DFT results

CuTaAl₆ (space group P4/mmm)
functional: GGA-PBEsol
V/N: 15.2 Å3/atom

Y₆Co₄NiPd (space group I4/mmm), -2.4% axial strain in the [100] direction
functional: HSE
V/N: 20.3 Å3/atom

MgTiO₃ (space group Cmc2₁)
functional: vdW-DF2
V/N: 11.1 Å3/atom
experiment: MgTiO3 (R-3): volume = 10.25 Å³/atom (diffraction)

ZnIn₂GeN₄ (space group I4̄2m)
functional: r²SCAN
V/N: 13.4 Å3/atom

RhAu (space group I4₁/amd)
functional: vdW-DF
V/N: 17.2 Å3/atom

Si₄C₃Ge (space group I4̄2m)
functional: vdW-DF-cx
V/N: 12.8 Å3/atom

In₂Se (space group P3̄m1), -1.5% biaxial strain parallel to (112̄0)
functional: MACE-MPA-0 (machine-learned potential)
V/N: 28.0 Å3/atom

γ′-Ni₃Al (space group Pm3̄m), +2% axial strain in the [001] direction
functional: GGA-PBEsol
V/N: 11.0 Å3/atom